Simulation summary

Task: estimate the MACE-MPA-0 (machine-learned potential) result for Fe3Si (space group Pm-3n).
Answer: volume 11.3 Å³/atom
In the lab, Fe3Si (Fm-3m) shows a volume of 11.24 Å³/atom (diffraction).

Task: estimate the DFT (PBEsol) result for ordered PbHf0.5Ti0.5O3 (space group Pmm2) (+1% uniaxial strain along [010]).
Answer: lattice constant a 4.008 Å, lattice constant b 8.014 Å, lattice constant c 4.159 Å, density 9.157 g/cm³, mean distance to the nearest neighbour 2.045 Å and shortest distance from Ti to its first shell of neighbours 1.775 Å

Q: What does DFT (PBE) give for Co22CdB6 (space group Fm-3m)?
A: The largest spin moment on one atom is 1.960 μB.

Q: What does DFT (r2SCAN) give for a two-dimensional crystal of Bi2Se3?
A: The calculated smallest direct gap is 1.539 eV.

Q: What does DFT-LDA give for PbGe4 (space group I-4m2) (remark: doubtful)?
A: The density of states within about 0.2 eV of the Fermi level is 0.125 states/eV per atom.

Q: What does DFT-LDA give for W6RhPt (space group P4/mmm) (-2% biaxial strain in the (001) plane)?
A: The density of states within about 0.2 eV of the Fermi level is 0.884 states/eV per atom.

Task: estimate the GW (G0W0 from PBE) result for C (space group Fd-3m).
Answer: calculated band gap 5.46 eV
Experimentally, C (Fd-3m) has a band gap of 5.5 eV (diamond, 300 K).

Q: What does SevenNet-0 (machine-learned potential) give for ordered Sc0.5In0.5N (space group R-3m)?
A: The elastic constant C44 is 71.33 GPa.

Task: estimate the PBE+U result for SrMn2Al2O7 (space group C2/c).
Answer: volume 14.6 Å³/atom

Task: estimate the DFT (PBE) result for TaN (space group P-62m).
Answer: formation energy -1.18 eV/atom
In the lab, TaN (hexagonal) shows a formation enthalpy of -1.3 eV/atom (298 K).

Task: estimate the DFT (PBEsol) result for orthorhombic perovskite LaScO3 (-1.5% uniaxial strain along [001]).
Answer: volume 13.0 Å³/atom
Experimentally, unstrained LaScO3 (Pnma) has a volume of 13.31 Å³/atom (diffraction).

Task: estimate the DFT (PBEsol) result for CoZnTe2 (space group P-4m2) (+3% biaxial strain in the (001) plane).
Answer: highest zone-centre vibration of the computed cell 236.1 cm⁻¹, largest spin moment on one atom 1.668 μB, energy relative to the unstrained cell 8.007 meV/atom and mean in-plane stress, positive in tension 1.639 GPa

Task: estimate the PBE+U result for Cr4Mn3AgO12 (space group Im-3).
Answer: magnetic moment 1.10 μB/atom

Task: estimate the DFT (PBE) result for hexagonal InN (+1.2% biaxial strain in the (0001) plane) (remark: without LO-TO splitting).
Answer: highest zone-center phonon 528 cm-1
As measured, InN (F-43m) has a highest zone-centre phonon of 457 cm⁻¹ (film, Raman scattering).

Q: What does GW (G0W0 from PBE) give for cubic perovskite PbSnO3?
A: The calculated band gap is 2.68 eV.
In the lab, PbSnO3 (Fd-3m) shows a band gap of 2.8 eV (powder, UV-vis diffuse reflectance).

Task: estimate the SevenNet-l3i5 (machine-learned potential) result for ScIn2AlO6 (space group R3).
Answer: bulk modulus 169 GPa

Task: estimate the PET-OMat-S+D3(BJ) (machine-learned potential) result for a two-dimensional crystal of TiSn2Se6 (-1.5% uniaxial strain along a shortest lattice vector).
Answer: energy relative to the unstrained cell 1.562 meV/atom and uniaxial stress, positive in tension -0.839 N/m

Q: What does PW91 give for a two-dimensional crystal of NiCoSeTe?
A: The magnetic moment is 0.49 μB/atom.

Task: estimate the TPSS result for Pb2SSe (space group R-3m).
Answer: volume 28.2 Å³/atom

Q: What does DFT (PBE) give for ordered MnS0.5Se0.5 (space group P2_1/m)?
A: The magnetic moment is 0.00 μB/atom.

Task: estimate the DFT (PBEsol) result for AuAg3Sn4 (space group P2/m).
Answer: density 9.250 g/cm³, mean distance to the nearest neighbour 2.800 Å, lattice constant a 5.529 Å, lattice constant b 4.375 Å, lattice constant c 7.388 Å and β of the conventional cell 90.05 °

Task: estimate the DFT (r2SCAN) result for BC8 Sn.
Answer: density 6.128 g/cm³, mean distance to the nearest neighbour 2.839 Å, lattice constant a 8.014 Å and mean distance from the Sn site to its 4 nearest neighbours 2.869 Å
When Sn (I41/amd) is measured, the density is 7304 kg/m³ (293 K).

Task: estimate the DFT-LDA result for cubic Mg2Sn.
Answer: shear modulus (Hill average) 31.26 GPa, Young's modulus (Hill average) 77.24 GPa, elastic constant C11 84.15 GPa, elastic constant C12 30.88 GPa, elastic constant C44 34.79 GPa and Poisson's ratio (Hill average) 0.235
As measured, it has a shear modulus of 34.2 GPa (Voigt average from measured stiffnesses), a C11 of 82 GPa, a C12 of 20.8 GPa (300 K) and a C44 of 36.6 GPa (sound velocities).

Task: estimate the SevenNet-l3i5 (machine-learned potential) result for ZrW3C4 (space group R-3m).
Answer: bulk modulus 305 GPa